{"formula": "WZnAl2", "sg": "I4/mmm, No. 139", "xc": "DFT-PBEsol", "mean atomic volume [Å³/atom]": 14}
{"formula": "ordered Mg0.4Cd0.6S", "sg": "R3m, No. 160", "case": "(0001) plane strained biaxially by +0.75%", "xc": "DFT-PBEsol", "mean atomic volume [Å³/atom]": 24}
{"formula": "ordered Mg0.25Cd0.25Zn0.5S", "sg": "Amm2, No. 38", "xc": "MACE-MPA-0 (machine-learned potential)", "mean atomic volume [Å³/atom]": 22}
{"formula": "Al2PSb", "sg": "Pmc21", "xc": "DFT-HSE06", "mean atomic volume [Å³/atom]": 25}
{"formula": "ordered CaIn0.5Ga0.5N", "sg": "P4mm, No. 99", "case": "at p = 9 GPa", "xc": "vdW-DF3-opt1", "mean atomic volume [Å³/atom]": 15}
{"formula": "MnFe2Ni", "sg": "I4/mmm, No. 139", "case": "(001) plane strained biaxially by -1%", "xc": "DFT-r2SCAN", "remark": "doubtful: it relaxed to a cell whose proportions differ from the given one's by over 8%", "mean atomic volume [Å³/atom]": 12}
{"formula": "Ba2In2AgAuSe2Te4", "sg": "Amm2, No. 38", "xc": "PET-OMAD-S (machine-learned potential)", "mean atomic volume [Å³/atom]": 28}
{"formula": "Li2Ba2ZrS5", "sg": "C2/m, No. 12", "xc": "r2SCAN+D3(BJ)", "mean atomic volume [Å³/atom]": 23}
{"formula": "half-Heusler ZrRuTe", "case": "uniaxial strain ε = +2.4% along [111]", "xc": "revTPSS", "mean atomic volume [Å³/atom]": 21}
{"formula": "MgAlIn2", "sg": "I-4m2", "xc": "TM", "mean atomic volume [Å³/atom]": 21}
{"formula": "Mn3Co4Ge", "sg": "I4/mmm", "case": "-0.8% biaxial strain in the (100) plane", "xc": "DFT-r2SCAN", "mean atomic volume [Å³/atom]": 11}
{"formula": "ordered Sn0.5Ge0.5S0.25Se0.75", "sg": "Pm, No. 6", "xc": "r2SCAN+rVV10", "mean atomic volume [Å³/atom]": 25}
{"formula": "LaAgNiZn", "sg": "R3m, No. 160", "xc": "DFT (LDA)", "mean atomic volume [Å³/atom]": 19}
{"formula": "HfNbSi2C4", "sg": "P3m1, No. 156", "case": "(0001) plane strained biaxially by -1.5%", "xc": "DFT-r2SCAN", "mean atomic volume [Å³/atom]": 12}
{"formula": "CaMg6Y", "sg": "P4/mmm, No. 123", "xc": "SCAN+rVV10", "mean atomic volume [Å³/atom]": 26}
{"formula": "TiPt4Al", "sg": "Cmmm, No. 65", "case": "(001) plane strained biaxially by +2%", "xc": "DFT-PBEsol", "mean atomic volume [Å³/atom]": 15}
{"formula": "Mg2SiO4", "sg": "P-3m1", "case": "-2.4% uniaxial strain along [1-100]", "measured": "unstrained Mg2SiO4 (Pnma): volume 10.31 Å³/atom (77 K, diffraction)", "xc": "rigid-ion Morse (force field)", "mean atomic volume [Å³/atom]": 11}
{"formula": "Sc3SeP2", "sg": "Immm, No. 71", "xc": "PET-OMat-S (machine-learned potential)", "mean atomic volume [Å³/atom]": 19}
{"formula": "Mo3AsP2", "sg": "P-62c, No. 190", "xc": "rev-vdW-DF2", "mean atomic volume [Å³/atom]": 15}
{"formula": "CaTi2S5", "sg": "C2, No. 5", "xc": "DFT-r2SCAN", "mean atomic volume [Å³/atom]": 22}
{"formula": "MgZn3S4", "sg": "P-43m", "case": "-1.5% biaxial strain in the (001) plane", "xc": "SCAN", "mean atomic volume [Å³/atom]": 20}
{"formula": "InGa2Al3P6", "sg": "P-4m2, No. 115", "xc": "DFT-r2SCAN", "mean atomic volume [Å³/atom]": 21}
{"formula": "CoCu4Sn", "sg": "F-43m, No. 216", "xc": "HSEsol", "remark": "not the ground state", "mean atomic volume [Å³/atom]": 13}
{"formula": "Ba2IrCu", "sg": "R3m", "case": "+1.5% biaxial strain in the (0001) plane", "xc": "mBEEF", "mean atomic volume [Å³/atom]": 37}